Calculated properties

[PBE] MnCdAsCl (R3m, rhombohedral), +2% isotropic strain within the (10-10) plane (remark: not the ground state): density of electronic states g(E) within roughly 0.2 eV on either side of the Fermi level = 0.405 states/eV per atom, average Fermi velocity = 2.750 10⁵ m/s, near-EF spin polarization = -43.22 %, largest on-site spin moment = 4.146 μB, E(ε) − E(0) = 2.681 meV atom⁻¹, ⟨σ∥⟩ (tension positive) = 0.822 GPa
[PBEsol] Al2TaNbO8 (Pnc2): lattice parameter a = 4.765 Å, unit-cell parameter b = 4.473 Å, lattice parameter c = 11.29 Å, density = 6.290 g/cm³, nearest-neighbor distance averaged over all atoms = 1.889 Å
[PET-OMat-S (machine-learned potential)] MoTa4C5 (R-3m, rhombohedral): volume = 11.1 Å³/atom
[PBE] ordered Si0.75Ge0.25O2 (Pmmm, orthorhombic): calculated minimum direct band gap = 3.571 eV
[MACE-MPA-0 (machine-learned potential)] Eu3CoO4 (Pm-3m): volume = 14.9 Å³/atom
[PBE] PtNiGe2 (P21/m), +1% biaxial strain in the (001) plane: volume = 15.5 Å³/atom
[WC] TiTaC2 (P4/mmm, tetragonal), P = 5 GPa: density of electronic states g(E) within roughly 0.2 eV on either side of the Fermi level = 0.290 states/eV per atom, average Fermi velocity = 7.060 10⁵ m/s
[PBE] Fe2Sr2OS2F2 (I4/mmm, tetragonal), uniaxial strain ∥ [100]: -1%: lattice parameter c = 18.31 Å, density = 4.551 g/cm³, nearest-neighbor distance averaged over all atoms = 2.350 Å, smallest first-neighbour distance of fluorine = 2.481 Å, longest F bond length in the first coordination shell = 2.495 Å, average lateral strain = 0.312 %; vs observed: unstrained Fe2Sr2OS2F2 (tetragonal layered oxychalcogenide, I4/mmm): a = 4.036, c = 17.991 Å (300 K, neutron powder diffraction)
[LDA] 3R-TaS2, P = 1 GPa: density of electronic states g(E) within roughly 0.2 eV on either side of the Fermi level = 0.752 states/eV per atom, average Fermi velocity = 2.882 10⁵ m/s
[PET-OMat-S (machine-learned potential)] In3CoNi2 (Cmmm, orthorhombic): incompressibility = 103 GPa
[PBE] Hf2S2SeTe, sheet: nearest-neighbor distance averaged over all atoms = 2.631 Å, distance between the outermost atomic planes = 3.270 Å, lattice parameter a = 3.761 Å, unit-cell parameter b = 6.509 Å, average nearest-neighbor distance at the 6-coordinate Hf site = 2.676 Å
[PW91] Sn2ZrSiO8 (P3m1, trigonal): conduction-band effective mass = 0.69 m0
[PBEsol] Cs4ZnCl6 (Im-3m): calculated energy band gap = 3.93 eV
[PBEsol] cubic TaAgO3, +3% isotropic strain within the (001) plane: conduction-band effective mass = 0.32 m0
[PBE] Re2Ta (I4/mmm, tetragonal): θD from elastic constants = 361.1 K
[PBE] ordered Cd0.8Hg0.2S (I-4m2, tetragonal), shear strain of +3% between the [100] and [001] directions: nearest-neighbor distance averaged over all atoms = 2.568 Å, smallest first-neighbour distance of mercury = 2.593 Å, longest Hg bond length in the first coordination shell = 2.595 Å
[PBE] VTi3Si8 (Cm, monoclinic): formation energy from the elements = -0.49 eV per atom
[PBEsol] Hg-1223 (Cu3Ca2Ba2HgO8): lattice parameter a = 3.836 Å, lattice parameter c = 15.87 Å, density = 6.213 g/cm³, nearest-neighbor distance averaged over all atoms = 2.098 Å, smallest first-neighbour distance of calcium = 2.465 Å, longest Ca bond length in the first coordination shell = 2.483 Å; vs observed: a = 3.85, c = 15.816 Å (HBCCO-1223, 298 K, partly Tl-substituted, excess oxygen, neutron diffraction)
[HSEsol] cubic GeTiO3: calculated energy band gap = 3.11 eV
[PBEsol] La2BiNiO6 (P4/mmm) (remark: doubtful): largest on-site spin moment = 0.327 μB
[PBE] Sc2GaBN4 (Imm2) (remark: doubtful: it includes the strain energy of another functional's geometry): formation energy from the elements = -0.75 eV per atom
[PBE] otavite (CdCO3) (R-3c, rhombohedral): reciprocal of the direction-averaged inverse hole effective mass = 1.802 m0
[PBE] ScZn (Pm-3m, cubic), keeping the ZnEr lattice: nearest-neighbor distance averaged over all atoms = 3.103 Å, average nearest-neighbor distance at the 8-coordinate Sc site = 3.103 Å
[GW (G₀W₀@PBE)] Ge2CO2 (I-4m2): calculated energy band gap = 2.66 eV
[PBE] ordered Hf0.75Ti0.25O2 (P-4m2, tetragonal): lattice parameter a = 3.548 Å, lattice parameter c = 10.49 Å, density = 8.944 g/cm³, nearest-neighbor distance averaged over all atoms = 2.021 Å
[MACE-MPA-0 (machine-learned potential)] Na6SiSe (P-6m2, hexagonal): elastic constant C44 = 7.20 GPa
[PBE+U] Mn2SbO6 (P4_2/mnm, tetragonal): lattice parameter a = 4.640 Å, lattice parameter c = 9.166 Å
[PBE] ZnMnS2 (Cm, monoclinic), +1% isotropic strain within the (001) plane: lattice parameter a = 6.691 Å, unit-cell parameter b = 3.920 Å, lattice parameter c = 6.734 Å, density = 3.674 g/cm³, nearest-neighbor distance averaged over all atoms = 2.361 Å, smallest first-neighbour distance of manganese = 2.353 Å
[PET-OMat-S (machine-learned potential)] PtRu4 (P-3m1, trigonal): formation energy from the elements = 0.00 eV per atom
[r2SCAN+D3(BJ)-ATM] GaCuO2 (I4mm, tetragonal), P = 12 GPa: calculated energy band gap = 0.00 eV; vs observed: GaCuO2 (delafossite) at ambient pressure: optical gap 3.6 eV (direct absorption edge)
[PBE] Mo2WNbGe8 (Pmmm, orthorhombic), uniaxial strain ∥ [100]: +2%: density of electronic states g(E) within roughly 0.4 eV on either side of the Fermi level = 0.314 states/eV per atom, E(ε) − E(0) = 3.871 meV atom⁻¹, σ (uniaxial, tension positive) = 3.995 GPa
[PW91] TiPt (Pm-3m), on the lattice of TiFe: density of electronic states g(E) within roughly 0.2 eV on either side of the Fermi level = 1.227 states/eV per atom